Within MACE-MPA-0 (machine-learned potential), hematophanite (Pb4Fe3O8Cl) is found to have a V/N of 15.7 A^3/atom. Experimentally, Pb4Fe3O8Cl (P4mm) has a volume of 14.70 Å³/atom (diffraction).

Pd2Cu3In2 (C2/m) was studied in r²SCAN, where its formation energy per atom equals -0.24 eV/atom.

Within r²SCAN, CsNpCuS3 (Cmcm) is found to have a magnetic moment of 0.50 μB/atom.

Within r2SCAN+D3(BJ), ZrW2MoSe3S5 (Pm) is found to have a unit-cell parameter a of 5.753 angstrom, a b-axis length of 3.294 angstrom, a c-axis length of 12.61 angstrom, a ρ of 6.614 g/cc, an avg. NN distance r_NN of 2.455 angstrom and a conventional unit cell angle β of 90.05 °.

Fe4Ni2AlGa (P-4m2) was studied in PBEsol, where its calculated VBM–CBM gap equals 0.00 eV.

Fe4Ni5 (I4/mmm) was studied in WC, where its magnetic moment equals 1.58 μB/atom.

Within HSE06, MnFe8Pd3 (Pmmm) is found to have a V/N of 14.0 A^3/atom.

Within SOGGA11, Ruddlesden-Popper strontium orthotitanate (I4/mmm) (remark: doubtful) is found to have an electron band mass of 0.67 m0.

Within WC, NaBa2O6I (Fm-3m) is found to have a calculated VBM–CBM gap of 1.91 eV.

Sc4ZrFe5 (P4/mmm) was studied in PBEsol, where its magnetic moment equals 0.24 μB/atom.

Within r2SCAN+D3(BJ), C6H10Cl4N4Sn (P-1) (at 2 GPa) is found to have a calculated smallest direct gap of 1.702 eV.

KIrSe2 (P-3m1) (on the lattice of KIrS2) was studied in PBEsol, where its c33 equals 144.6 GPa, its c44 equals 53.42 GPa, its ν_H equals 0.335, its aggregate compressional wave velocity V_P equals 4.562 km/s, its v_t (polycrystal) equals 2.273 km/s and its elastic Debye temperature θ_D equals 280.2 K.

Within optB88-vdW, Na3P (Pm-3m) is found to have an electron band mass of 0.18 m0.

Within PBEsol, In7PAs2Sb4 (R3m) is found to have a formation energy per atom of -0.09 eV/atom.

HfCuGa2 (Cmcm) (at 2 GPa) was studied in r²SCAN, where its maximum distance from Ga to its first-shell neighbors equals 3.228 angstrom and its volumetric change equals -1.494 %.

TaW5Mo4 (P4/mmm) was studied in PBEsol, where its V/N equals 15.7 A^3/atom.